- Rb₂Li₂ZrSe₄ (rubidium lithium zirconium selenide) [C222]: HSE06 calculated band gap 3.4 eV
- In3GaSe3S [Cm], +2% biaxial strain in the (100) plane, other dimensions held: HSE06+D3 calculated smallest direct gap 1.130 eV, energy relative to the unstrained cell 6.435 meV/atom, mean in-plane stress, positive in tension 1.859 GPa
- Ta-Fe compound Ta₃Fe₅ [R32]: MACE-MPA-0 (machine-learned potential) (remark: without LO-TO splitting) highest zone-center phonon 192 cm-1
- C16H10ZnN4S4 [C2], +2% biaxial strain in the (010) plane, other dimensions held: r²SCAN+D3(BJ)-ATM hole mass (harmonic mean over directions) 4.439 m_e, energy relative to the unstrained cell 0.607 meV/atom, mean in-plane stress, positive in tension 0.394 GPa
- Fe4Pt5Ni [P4/mmm], at 1.5 GPa: PBEsol volume 13 Å³/atom
- Pt-Au-Sn compound Pt₉AuSn₂ [P4/mmm], +1% biaxial strain in the (001) plane: r2SCAN strain normal to the (001) plane -1.459 %
- SmNiRuGe₂ (samarium nickel ruthenium germanide) [I4̄m2], at 1.5 GPa: PBEsol density of states within about 0.2 eV of the Fermi level 2.010 states/eV per atom, spin polarisation near the Fermi level 78.24 %, largest spin moment on one atom 5.548 μB
- PtOF3 [C2/m], on the lattice of NiOF3: HISS calculated band gap 0.0 eV
- PtS₆Se₂Zr₃ [P3m1]: MACE-MPA-0 (machine-learned potential) (remark: doubtful: it includes the strain energy of another functional's geometry) formation energy -1.2 eV/atom
- Ag₂BaSe₃SnTe [P1], -1% biaxial strain in the (001) plane: r2SCAN calculated smallest direct gap 0.497 eV
- PbMnWO6 [P312], spins up-down-up-down: LDA+U largest spin moment on one atom 2.665 μB, energy relative to the parallel start 0.627 meV per Mn atom
- scheelite-type barium tungstate: GW (G0W0 from r²SCAN) calculated band gap 7.2 eV
- Ba₂Ga₃Al₄Ge (barium gallium aluminum germanide) [P4̄m2], +1.5% biaxial strain in the (001) plane: rMS-RPBEl density of states within about 0.2 eV of the Fermi level 0.237 states/eV per atom
- Ti2V2C3 [R3m], +2% biaxial strain in the (0001) plane: LAK calculated band gap 0.0 eV
- double perovskite CoFeLa₂O₆ [R3̄], -0.75% uniaxial strain along [0001]: r2SCAN volume 11 Å³/atom
- Ru-Ir compound Ru₅Ir [Cmmm]: PET-OMat-S (machine-learned potential) bulk modulus 303 GPa
- silicon [Pm3̄m], +0.75% biaxial strain in the (001) plane: PBEsol (remark: doubtful: the k-mesh, or the interpolation on it, may be too coarse) volume 16 Å³/atom [measured: unstrained Si (Fd-3m): volume = 20.02 Å³/atom (300 K, diffraction)]
- Nb-Ag compound Nb₅Ag₃ [Cmm2]: HSE06 (remark: doubtful: it includes the strain energy of another functional's geometry) formation energy 0.1 eV/atom
- Rh₃Te₄ (rhodium telluride) [C2/m]: r2SCAN density of states within about 0.2 eV of the Fermi level 0.450 states/eV per atom
- HfZr2S3Te3 [Cm], +1.2% biaxial strain in the (001) plane: r²SCAN+D3(BJ) volume 27 Å³/atom
- As₄Be₂GeSi [Ama2]: PET-OMAD-S (machine-learned potential) formation energy -0.2 eV/atom
- Fe₃Pt₄Si (iron platinum silicide) [I4/mmm]: r2SCAN transverse speed of sound in a polycrystal 2.167 km/s, elastic Debye temperature 302.3 K
- Gd₂MnIr₄As₃ (gadolinium manganese iridium arsenide) [P4̄m2]: PBEsol+DMFT largest lasting moment of a d shell in the paramagnet 2.866 μB, largest instantaneous moment of a d shell 3.180 μB
- gadolinium gallium garnet [Ia3̄d]: HSE12s largest spin moment on one atom 6.966 μB
- Ca₄MgTe₅ (calcium magnesium telluride) [R3̄m]: r2SCAN hole mass (harmonic mean over directions) 0.395 m_e
- Ru-Al compound RuAl₃ [P6₃/mmc]: PET-MAD-S 1.6 (machine-learned potential) formation energy -0.6 eV/atom
- ordered Sn₁.₅Ge₁.₅Cl₈ [P1], +1.5% uniaxial strain along [100]: LDA electron effective mass 1.41 m_e
- ordered Mg₀.₂₅Hg₀.₇₅S [R3m]: HSE06 volume 25 Å³/atom
- AsLa₄S₇ [P4̄m2]: HSE06 density of states within about 0.4 eV of the Fermi level 0.151 states/eV per atom
- Li₂NaS₂Se₂Ta [Fmm2]: r2SCAN formation energy -1.3 eV/atom
- Fe-Co compound Fe₇Co [Fm3̄m]: PBEsol (remark: doubtful) formation energy 0.1 eV/atom
- TaNi₃Ge₂ (tantalum nickel germanide) [P6₃/mmc]: TPSS density of states within about 0.4 eV of the Fermi level 0.568 states/eV per atom